MoCoB [Pnma, no. 62] was studied in DFT-PBEsol, where its computed VBM–CBM gap equals 0.00 eV. AgBS₂ [I4̄2d, no. 122] was studied in DFT-r2SCAN, where its computed VBM–CBM gap equals 2.35 eV. Within DFT-HSE06, beta-tellurium trioxide (spin-restricted) is found to have a computed VBM–CBM gap of 3.01 eV. In experiments on TeO3 (VF3-type rhombohedral (phase I, beta-TeO3), R-3c), the band gap is 3.25 eV (powder). Within G0W0 with spin-orbit coupling, Ca₆HfO₈ [Fm3̄m, no. 225] is found to have a computed VBM–CBM gap of 6.94 eV. Within G0W0 with spin-orbit coupling, Ga₂SbP [I4̄2d, no. 122] is found to have a computed VBM–CBM gap of 1.54 eV. Cu16TaP15N32 [I-4] was studied in r2SCANh, where its computed VBM–CBM gap equals 2.74 eV. Nb3Sn [P42/n] was studied in DFT-r2SCAN, where its computed VBM–CBM gap equals 0.00 eV. In experiments on Nb3Sn (A15, Pm-3n), the band gap is 0 eV (a metal, no gap). scheelite calcium tungstate (start: r²SCAN) was studied in GW (G0W0 from r2SCAN), where its computed VBM–CBM gap equals 6.57 eV. KNaPrNbO5 [P4/nmm] (start: r²SCAN) was studied in GW (G0W0 from r2SCAN) (remark: 4f levels left out), where its computed VBM–CBM gap equals 5.50 eV. Within r2SCAN+rVV10, NpSe₂Br₂ [P1̄, no. 2] is found to have a computed VBM–CBM gap of 0.85 eV. Within DFT-HSE06, Y₅GaSe₅ [C2/m, no. 12] is found to have a computed VBM–CBM gap of 0.00 eV. ScZr₄N [C2/c, no. 15] was studied in DFT-HSE06, where its computed VBM–CBM gap equals 0.00 eV. Sr₂GeSe₄ [Pnma, no. 62] was studied in DFT-HSE06, where its computed VBM–CBM gap equals 2.91 eV. Experimentally, Sr2GeSe4 (Ama2) has a band gap of 2.0 eV (optical). nevskite (BiSe) [P-3m1] was studied in HSE06 with spin-orbit coupling, where its computed VBM–CBM gap equals 0.00 eV. Tl₅CeS₄ [C2/m, no. 12] was studied in DFT-r2SCAN, where its computed VBM–CBM gap equals 0.09 eV. Within DFT-HSE06, SrCuF₄ [I4/mcm, no. 140] is found to have a computed VBM–CBM gap of 5.56 eV. Within DFT-HSE06, Sr7PbRh8Te8O48 [P1] is found to have a computed VBM–CBM gap of 1.88 eV. Within an optimally tuned hybrid with spin-orbit coupling, fergusonite lutetium niobate [C2/c, no. 15] is found to have a computed VBM–CBM gap of 5.88 eV. Ga₂TeSe₂ [Cc, no. 9] was studied in DFT-HSE06, where its computed VBM–CBM gap equals 1.33 eV. Mg₁₅Zn₉Se₁₆S₈ [P1, no. 1] (spin-restricted) was studied in r2SCANh, where its computed VBM–CBM gap equals 3.65 eV. Within G0W0 with spin-orbit coupling, Bi₄O₇ [P1̄, no. 2] is found to have a computed VBM–CBM gap of 2.35 eV. In experiments on Bi4O7 (P-1), the band gap is 1.89 eV (optical gap quoted from earlier work). Within r2SCAN+rVV10, breyite (calcium metasilicate) [P1̄, no. 2] is found to have a computed VBM–CBM gap of 5.52 eV. Within DFT-HSE06, WMn₂P₁₂ [C2/c, no. 15] is found to have a computed VBM–CBM gap of 0.54 eV. Within DFT-r2SCAN, lithium zinc thiophosphate [I4̄, no. 82] is found to have a computed VBM–CBM gap of 3.08 eV. In experiments on LiZnPS4 (I-4), the band gap is 3.38 eV (powder, optical gap).